Simulation summary

Calculations on ordered Ta$_{0.75}$Nb$_{0.25}$ (Fm$\bar{3}$m) with r2SCAN+rVV10 yield a volume of 17.9 Å³/atom.
With r2SCAN+rVV10, we obtain for Sb$_4$Sn$_3$ (R$\bar{3}$m) an energy of formation of 0.00 eV/atom.
With r2SCAN+rVV10, we obtain for O$_3$Rb$_2$Sn$_2$ (Pnma) a volume of 24.4 Å³/atom. When O3Rb2Sn2 (R-3m) is measured, the volume is 23.07 Å³/atom (diffraction).
With G0W0 from r2SCAN, we obtain for Pd4Ag3 (Immm) a lifetime of electrons at 2 eV by G0W0 of 9.7 fs, an inelastic mean free path of electrons at 2 eV by G0W0 of 12.6 nm, an inelastic mean free path of electrons at 5 eV by G0W0 of 3.3 nm, a lifetime of holes at 2 eV by G0W0 of 1.9 fs and an inelastic mean free path of holes at 2 eV by G0W0 of 0.4 nm.
Calculations on Ga$_2$Se$_6$Zn$_3$ (R3) with hybrid DFT (HSE06) yield an energy of formation of -0.79 eV/atom.
With r2SCAN+U, we obtain for the (112) surface plane of nickel sulphate (Cmcm) a surface energy of 0.65 J/m2.
With r2SCAN, with independent particles, we obtain for Ba$_4$Nb$_9$O$_{18}$Ti (P4/mmm) a film's extinction coefficient k at 365 nm of 1.30 and a film's refractive index n at 365 nm of 2.06.
With phonons alone in PBEsol, with the spins held in order, at 300 K, we obtain for Al$_3$CuMn$_2$ (Cmmm) a phonon-limited mean free path of electrons at 300 K of 4.1 nm and a phonon-limited resistivity at 300 K of 71.89 μΩ cm.